Simulation summary

SevenNet-0+D3(BJ) (machine-learned potential) gives C5H4F2OS2 [C2/c] an atomic volume of 12.3 Å^3/atom.
HISS predicts that Al4PtNi7 [Pm] has an atomic volume of 11.5 Å^3/atom.
rVV10 predicts that C10H8I2N2Pt [C2/c] (at 1.5 GPa) has an atomic volume of 11.8 Å^3/atom. As measured, C10H8I2N2Pt (C2/c) at ambient pressure has a volume of 13.24 Å³/atom (295 K, diffraction).
DFT (r2SCAN) predicts that Ni7Ta [Fm-3m] (-3% uniaxial strain along [110]) (remark: doubtful) has an atomic volume of 11.2 Å^3/atom.
GFN1-xTB (tight binding) predicts that Bi3SbSeTe5 [R3m] (at 1 GPa) has an atomic volume of 28.8 Å^3/atom.
hybrid DFT (HSE06) predicts that In2Ga3Al3As8 [P3m1] (P3m1 order with 20% unlike pairs) has an atomic volume of 24.2 Å^3/atom.
MACE-MPA-0 (machine-learned potential) gives Ag3CuAl6 [P3m1] an atomic volume of 17.5 Å^3/atom.
SevenNet-0 (machine-learned potential) gives Mo3Nb5 [P4/mmm] (at 15 GPa) an atomic volume of 16.3 Å^3/atom.
r2SCAN+SOC predicts that SnNbHf2 [Cmcm] has an atomic volume of 20.5 Å^3/atom.
DFT-PBEsol predicts that CuLu2N3 [Immm] has an atomic volume of 11.7 Å^3/atom.
DFT-PBEsol gives VTi2Si3C6 [P3m1] (at 4 GPa) an atomic volume of 11.1 Å^3/atom.
DFT-PBEsol gives BiTeS [C2/m] (+2% biaxial strain in the (001) plane) an atomic volume of 30.8 Å^3/atom.
hybrid DFT (HSE06) gives CuY4O7 [C2/m] an atomic volume of 12.8 Å^3/atom.
MACE-MPA-0 (machine-learned potential) gives Ba2YZrO6 [C2/m] (+1.5% biaxial strain in the (010) plane) an atomic volume of 16.7 Å^3/atom.
rVV10 predicts that C30H15IN9 [P1] (at 1 GPa) has an atomic volume of 11.1 Å^3/atom. In the lab, C30H15IN9 (P1) at ambient pressure shows a volume of 12.48 Å³/atom (293 K, diffraction).
MACE-MPA-0 (machine-learned potential) predicts that Al2Pd5U [I4/mmm] (+2.25% biaxial strain in the (110) plane) has an atomic volume of 16.4 Å^3/atom.
PET-OMAD-S (machine-learned potential) gives GaIrNbLi [F-43m] an atomic volume of 14.2 Å^3/atom.
DFT-PBEsol predicts that AuCaBa2 [Pmmn] has an atomic volume of 41.7 Å^3/atom.
HSE06+D3 predicts that C26H10F2N4S2 [P-1] (at 2 GPa) has an atomic volume of 10.2 Å^3/atom. Experiment gives C26H10F2N4S2 (P-1) at ambient pressure a volume of 11.63 Å³/atom (298 K, diffraction).
DFT-PBEsol predicts that rhombohedral BiFeO3 [R3c] (-1% biaxial strain in the (11-20) plane) has an atomic volume of 12.0 Å^3/atom. Experiment gives unstrained BiFeO3 (R3c) a volume of 12.40 Å³/atom (10 K, diffraction).
SevenNet-0 (machine-learned potential) predicts that Sb2O2Te [I4/mmm] has an atomic volume of 19.2 Å^3/atom.
SCAN+rVV10 predicts that ZnIrBa2Se6 [Fm-3m] has an atomic volume of 25.2 Å^3/atom.
DFT-PBEsol predicts that Rh5Mn [Cmmm] has an atomic volume of 13.2 Å^3/atom.
DFT (r2SCAN) gives RuScRb2O6 [Fm-3m] an atomic volume of 13.2 Å^3/atom.